DFT results

monoclinic Mg₅HgO₆ in C2/m, #12 | SevenNet-0 (machine-learned potential) | lowest optical phonon at the zone centre (negative if imaginary) 89.45 cm⁻¹
Sc2In3AlN6 in Cm | PW91 | theoretical smallest direct gap 1.280 eV
Ba2ZrTiO6 in Pmm2, -3% biaxial strain in the (001) plane, other dimensions held | GGA-PBEsol | mean distance to the nearest neighbour 2.098 Å | shortest distance from Ti to its first shell of neighbours 1.832 Å | longest distance from Ti to its first shell of neighbours 1.996 Å
SrMnSbF in P4/nmm, +0.75% biaxial strain in the (001) plane | GGA-PBEsol | theoretical band gap 0.36 eV
rhombohedral ordered Sn₀.₂₅Ge₀.₇₅Te in R3̄m, #166 | LDA (remark: doubtful: the gap is so narrow that the bands may be crossed or inverted) | theoretical smallest direct gap 0.144 eV
cubic TaC | optB88-vdW | density of states within about 0.2 eV of the Fermi level 0.327 states/eV per atom | mean Fermi velocity 9.288 10⁵ m/s
rhombohedral ordered ZnSe₀.₅Te₀.₅ in R3m, #160, biaxially strained by -2% in the (0001) plane | GGA-PBE | strain normal to the (0001) plane 1.216 %
MnFeAs in P-62m, +1.5% biaxial strain in the (10-10) plane | GGA-PBE | net magnetic moment 1.48 μB/atom
In2SeS in P3m1 | PBE+D3(BJ) | theoretical smallest direct gap 0.555 eV
hexagonal Cs₂Zn₃N₂S in P6/mmm, #191 | HSE06@PBE | theoretical band gap 1.40 eV
tetragonal TiNbCuRuAl₄ in P4̄m2, #115 | GGA-PBE | lattice constant a 3.887 Å | lattice constant c 16.13 Å | density 5.633 g/cm³ | mean distance to the nearest neighbour 2.730 Å | shortest distance from Nb to its first shell of neighbours 2.740 Å | longest distance from Nb to its first shell of neighbours 2.875 Å
C15 ZrW₂, biaxially strained by +1.5% in the (001) plane | EAM (force field) | volume 18.8 Å³/atom; vs expt.: unstrained ZrW2 (Fd-3m): volume = 18.51 Å³/atom (diffraction)
Zr2SSe3 in P3m1 | rev-vdW-DF2 | shear modulus (Hill average) 24.86 GPa | Young's modulus (Hill average) 60.66 GPa | elastic constant C11 120.5 GPa | elastic constant C12 25.28 GPa | elastic constant C13 10.07 GPa
trigonal SnReS₄ in P3m1, #156, under 0.5 GPa pressure | rev-vdW-DF2 | theoretical band gap 0.00 eV
InAl3O6 in R3, +2% biaxial strain in the (0001) plane, other dimensions held | GGA-PBEsol (remark: without LO-TO splitting) | highest zone-center phonon frequency 662 cm-1
trigonal ordered In₀.₅Ga₀.₅Sb in P3m1, #156, under 1 GPa pressure | LDA (remark: without LO-TO splitting) | highest zone-center phonon frequency 220 cm-1
monoclinic ordered Sn₀.₁₂₅Si₀.₈₇₅ in Pm, #6, biaxially strained by +1.5% in the (100) plane | GGA-PBE (remark: without LO-TO splitting) | highest zone-center phonon frequency 477 cm-1
rhombohedral Ge₅Si₉ in R3m, #160 | PET-OMAD-S (machine-learned potential) | formation energy 0.01 eV/atom
monoclinic W₃MoSe₇Te in Cm, #8 | rVV10 | lattice constant a 27.37 Å | lattice constant b 3.384 Å | lattice constant c 5.852 Å | density 8.328 g/cm³ | mean distance to the nearest neighbour 2.587 Å | β of the conventional cell 102.3 °
hexagonal ordered W₀.₂₅Mo₀.₇₅N in P6̄m2, #187, -3% strain applied along the [0001] axis | LDA | volume 9.6 Å³/atom
zinc blende BeSe in F4̄3m, #216, -1.2% strain applied along the [111] axis | GGA-PBEsol | volume 16.7 Å³/atom
monoclinic ordered Mg₀.₅Zn₀.₅O in Cm, #8 | GGA-PBEsol | mean electron effective mass 0.26 m_e
PbCd2V2O8 in R-3m | r²SCAN | net magnetic moment 0.00 μB/atom
L10 PtFe | GGA-PBE | net magnetic moment 1.64 μB/atom; vs expt.: net moment = 1.7 μB/atom